When La4Ni3O8 (space group I4/mmm) is calculated with PBE, the net magnetic moment μ is 0.11 μ_B/atom.
We ran LAK on Mn2Sb (space group P4/nmm, no. 129) (alternating spin-up and spin-down (100) planes) and found that its net magnetic moment μ is 0.00 μ_B/atom. Experimentally, Mn2Sb (P4/nmm) has a saturation moment per atom of 0.553 μB (polycrystal, SQUID magnetometry).